First-principles data

Al3GaSb2As2 (R3m); PBEsol; arithmetic mean of the Voigt and Reuss shear moduli: 31.78 GPa; isotropic Young's modulus in the Voigt–Reuss–Hill (VRH) scheme: 80.89 GPa; stiffness matrix element C11: 104.5 GPa; stiffness matrix element C12: 38.69 GPa; stiffness matrix element C13: 32.20 GPa; stiffness matrix element C33: 119.2 GPa
BiSb3Te6, two-dimensional crystal, +0.5% biaxial strain in its plane; PBE+D3(BJ); effective mass of electrons: 0.10 m0
CrOsO6 (P4/mbm), +1% biaxial strain in the (001) plane, other dimensions held; r2SCAN; mean NN distance: 1.833 Å; minimum distance from O to its nearest neighbors: 1.817 Å; maximum distance from O to its first-shell neighbors: 1.871 Å
Tl2BC2 (I4/mmm); r2SCAN+SOC; D(E) averaged from about 0.2 eV below to about 0.2 eV above EF: 0.278 states/eV per atom
Ga2InYO6 (R3); PBE (remark: doubtful: it includes the strain energy of another functional's geometry); formation energy per atom: -2.13 eV per atom
In5GaAl2N8 (Cm); r2SCAN; effective mass of electrons: 0.12 m0
LuYO3 (R3c), +1.5% uniaxial strain along [11-20], other dimensions held; PBEsol; σ_uniaxial (tensile > 0): 4.127 GPa
Ti3NbSi4 (Pmmm); PET-OMAD-S (machine-learned potential); bulk modulus: 139 GPa
18R-zinc sulphide; PBEsol; unit cell dimension a: 3.783 Å; cell length c: 55.70 Å; D_calc: 4.219 g/cm^3; mean NN distance: 2.317 Å [lab value: a = 3.82, c = 46.8 Å (15R, hexagonal axes); ZnS (phase not stated): density 4.075 g/cm³]
Cd4S3Te (P3m1), -3.6% biaxial strain in the (0001) plane; PBEsol; out-of-plane strain ε⊥ for the (0001) orientation: 3.270 %
HgCdS2 (P3m1); rev-vdW-DF2; average volume per atom: 26.0 Å³ per atom
Al2TeSe, two-dimensional crystal; PET-OMAD-S (machine-learned potential); average in-plane Young's modulus Y2D: 56.27 N/m
Cd5SSe2Te2 (Imm2); Stillinger-Weber (force field); average volume per atom: 29.5 Å³ per atom
CoRh2CuAl8 (Cmmm), -3% biaxial strain in the (100) plane, other dimensions held; PBE; D(E) averaged from about 0.4 eV below to about 0.4 eV above EF: 0.412 states/eV per atom; strain energy: 25.63 meV per atom; average in-plane stress (tensile positive): -8.908 GPa
NaCrWS4 (P2/m); MACE-MPA-0 (machine-learned potential); arithmetic mean of the Voigt and Reuss shear moduli: 21.09 GPa; isotropic Young's modulus in the Voigt–Reuss–Hill (VRH) scheme: 54.79 GPa
Ta3Si5Ge8 (Pmm2); PBE; average volume per atom: 22.6 Å³ per atom
In6Ni6Ho (P6/mmm); PBE; unit cell dimension a: 5.322 Å; cell length c: 8.902 Å
Pt2SnSb2Te6 (R3m), -1% biaxial strain in the (0001) plane; rev-vdW-DF2; unit cell dimension a: 4.122 Å; cell length c: 61.67 Å; D_calc: 8.335 g/cm^3; mean NN distance: 2.915 Å; minimum distance from Te to its nearest neighbors: 2.691 Å; maximum distance from Te to its first-shell neighbors: 3.324 Å
CuZr (Pm-3m); PBE; mean Fermi velocity ⟨vF⟩: 3.044 10⁵ m/s; spin polarisation in the vicinity of the Fermi level: -9.98 %; arithmetic mean of the Voigt and Reuss shear moduli: 29.10 GPa; isotropic Young's modulus in the Voigt–Reuss–Hill (VRH) scheme: 81.02 GPa; stiffness matrix element C11: 143.9 GPa; stiffness matrix element C12: 115.6 GPa [lab value: CuZr (amorphous): shear modulus 31.25 GPa (metallic glass), Young's modulus 85 GPa (metallic glass)]
Si3GeN4SeO (P1), -0.75% biaxial strain in the (100) plane; PBEsol; effective mass of electrons: 0.66 m0
BaSr3F8 (R-3m), +1% biaxial strain in the (0001) plane, other dimensions held; PBEsol; calculated lowest direct band-gap energy E_dir: 6.694 eV
In3P2As (I-4m2); LDA (remark: doubtful: the gap is so narrow that the bands may be inverted); harmonic mean of the directional hole effective masses: 0.058 m0
titania-II (Pbcn); PBE; average volume per atom: 10.5 Å³ per atom [lab value: TiO2 (P42/mnm): volume 10.41 Å³/atom (diffraction)]
cubic perovskite lead hafnate, started as Pmmm; SevenNet-l3i5 (machine-learned potential); formation energy per atom: -2.55 eV per atom